With PW91, we obtain for Ca1 Cu5 (space group #191) a volume of 15.2 Å³ per atom. With PET-OMat-S (machine-learned potential), we obtain for cubic potassium fluorosilicate a volume of 15.6 Å³ per atom. When K2SiF6 (Fm-3m) is measured, the volume is 14.95 Å³/atom (298 K, diffraction).